DFT results

- orthorhombic RuOS (Pmn21), -0.8% equibiaxial strain in (001): PBE calculated smallest direct gap 1.398 eV
- rhombohedral SnMg2GeO6 (R3): PBE (remark: doubtful) hole mass (harmonic mean over directions) 2.087 m_e
- trigonal LuYO3 (P3m1): PBE bulk modulus 146 GPa
- tetragonal ordered MgS0.5Se0.5 (P-4m2), +3.6% equibiaxial strain in (001): PBE lowest optical phonon at the zone centre (negative if imaginary) 111.6 cm⁻¹, mean electronic relative permittivity 4.385, long-wavelength refractive index (mean over directions) 2.094, birefringence (extraordinary less ordinary index) -0.010
- NbCo2 (P-3m1), on the lattice of VCo2: PBEsol density of states at the Fermi level 1.354 states/eV per atom, mean Fermi velocity 2.893 10⁵ m/s, spin polarisation near the Fermi level -38.22 %, largest spin moment on one atom 0.961 μB
- orthorhombic VTi2TaSi4 (Pmm2): PBE volume 15 Å³/atom
- WSeTe, freestanding sheet, in-plane εxx = εyy = +1.2%: HSE06@PBE electron affinity 3.3 eV
- trigonal CdBeNCl (P3m1), pressure: 5 GPa: PET-OMAD-S (machine-learned potential) (remark: without LO-TO splitting) highest zone-center phonon frequency 1156 cm-1
- orthorhombic AlIn2P2Sb (Imm2), -3% equibiaxial strain in (001): MACE-MPA-0 (machine-learned potential) energy relative to the unstrained cell 12.13 meV/atom, mean in-plane stress, positive in tension -2.453 GPa
- monoclinic VNb2Ta2N5 (C2/m): PET-OMAD-S (machine-learned potential) (remark: without LO-TO splitting) highest zone-center phonon frequency 652 cm-1
- tetragonal ZrMoCN (P4/mmm): PBEsol elastic constant C13 110.1 GPa, elastic constant C33 559.7 GPa, elastic constant C44 121.6 GPa, Poisson's ratio (Hill average) 0.253, longitudinal speed of sound in a polycrystal 8.164 km/s, transverse speed of sound in a polycrystal 4.694 km/s
- orthorhombic WVSi4 (F222): MACE-MPA-0 (machine-learned potential) bulk modulus 245 GPa
- rhombohedral TaHfC2 (R-3m): PBEsol formation energy -0.9 eV/atom
- trigonal ZrHfCN (P3m1), +2.4% strain applied along the [1-100] axis: PBE volume 13 Å³/atom
- cubic Sn (Fm-3m): PBE volume 28 Å³/atom; vs experiment: Sn (I41/amd): volume = 27.06 Å³/atom (298 K, diffraction)
- Ni4SiGe3 (P21/m): LDA density of states within about 0.4 eV of the Fermi level 0.285 states/eV per atom